First-principles data

rev-vdW-DF2 run on AlBrI2 in P-1, 8 GPa finished: volume = 27.0 Å³/atom
r2SCAN run on Co2Ag3Ru3 in Amm2 finished: density of states within about 0.2 eV of the Fermi level = 0.947 states/eV per atom, spin polarisation near the Fermi level = -2.65 %, largest spin moment on one atom = 1.763 μB
HSE06 run on NiCs2IClBr2 in Pm finished: theoretical smallest direct gap = 2.858 eV, shear modulus (Hill average) = 5.09 GPa, Young's modulus (Hill average) = 12.67 GPa, Poisson's ratio (Hill average) = 0.245, longitudinal speed of sound in a polycrystal = 2.071 km/s, transverse speed of sound in a polycrystal = 1.203 km/s
PBEsol run on Bi2CuS3F in P21/m, under uniaxial strain of +1% in the [010] direction finished: lattice constant b = 3.930 Å
PBEsol run on ZrSiC2 in P3m1 finished: volume = 13.2 Å³/atom
SevenNet-0 (machine-learned potential) run on CuSbAs2 in I-42d finished: shear modulus (Hill average) = 2.17 GPa, Young's modulus (Hill average) = 6.42 GPa, elastic constant C11 = 51.96 GPa, elastic constant C12 = 49.48 GPa, elastic constant C13 = 51.49 GPa, elastic constant C33 = 66.99 GPa
PBEsol+U run on MnO in R-3m, -2.4% biaxial strain in the (0001) plane finished: theoretical band gap = 1.96 eV; vs lab value: unstrained MnO (Fm-3m): band gap 3.6 eV
rVV10 run on rhenium hexafluoride in R-3, 2 GPa finished: net moment = 0.14 μB/atom